Calculated properties

Compound & Symmetry & Functional & Average volume per atom [Å3/atom] & measured \\
\hline
Sr$_5$P$_3$O$_{12}$ & P$\bar{1}$, #2 & DFT (PBE) & 12.6 & - \\
Zn$_3$CdTe$_4$ & P$\bar{4}$3m, #215 & PET-OMat-S (machine-learned potential) & 31.2 & - \\
GeSn3Si2N8 & Pm & PET-OMAD-S (machine-learned potential) & 13.7 & - \\
Hg$_3$SeTe$_2$ & I$\bar{4}$m2, #119 & Stillinger-Weber (force field) & 31.8 & - \\
ScBi3O4Se2 & Amm2 & DFT (PBEsol) & 17.4 & - \\
NbFe$_6$Ge$_6$ & P6/mmm, #191 & PET-OMat-S (machine-learned potential) & 13.5 & volume 13.40 Å³/atom (diffraction) \\
ScGaAl$_2$O$_6$ & R3, #146 & MACE-MPA-0 (machine-learned potential) & 9.8 & - \\
B3 aluminum phosphide & - & PET-OMAD-S (machine-learned potential) & 20.5 & - \\
CdO & Fm-3m & r2SCAN meta-GGA & 13.2 & volume 12.94 Å³/atom (diffraction) \\
Sb$_2$S$_3$ (antimony trisulfide) & R$\bar{3}$m, #166 & PBE+D3 & 24.4 & Sb2S3 (Pnma): volume 24.41 Å³/atom (diffraction) \\
LaScO$_3$ (lanthanum scandate) & C2/m, #12 & r2SCAN meta-GGA & 14.6 & LaScO3 (Pnma): volume 13.31 Å³/atom (diffraction) \\
FeNiP$_4$ & P2/m, #10 & PET-OMat-S (machine-learned potential) & 13.1 & - \\
Ta$_3$Mo & Fm$\bar{3}$m, #225 & PET-MAD-S 1.6 (machine-learned potential) & 17.4 & - \\
V$_3$Mn$_3$Sn$_2$ & P$\bar{6}$m2, #187 & DFT (PBEsol) & 14.1 & - \\
KLaNb2O6 & P4/mmm & DFT (PBE) & 13.3 & - \\
ZnTe (zinc telluride) & P6$_3$mc, #186 & MACE-MPA-0 (machine-learned potential) & 29.9 & ZnTe (F-43m): volume 28.08 Å³/atom (diffraction) \\
α-zirconium monosilicide & Pnma, #62 & MACE-MPA-0 (machine-learned potential) & 17.6 & volume 17.41 Å³/atom (diffraction) \\
SrCa2PbO & P4/mmm & PBE+D3(BJ) & 24.0 & - \\
AgHg$_3$Li$_{12}$ & Pm$\bar{3}$m, #221 & DFT (PBE) & 17.3 & - \\
LiCuTi4S8 & F-43m & PET-OMat-S (machine-learned potential) & 18.3 & - \\
SnGeSe$_3$S & P1, #1 & DFT (PBEsol) & 27.8 & - \\
2H-silicon carbide & P6$_3$mc, #186 & DFT-LDA & 10.2 & volume 10.34 Å³/atom (diffraction) \\
Ag (silver) & R$\bar{3}$m, #166 & SCC-DFTB (tight binding) & 19.3 & Ag (Fm-3m): volume 17.06 Å³/atom (diffraction) \\
Ca3SSe2 & P-6m2 & PET-OMat-S (machine-learned potential) & 25.7 & - \\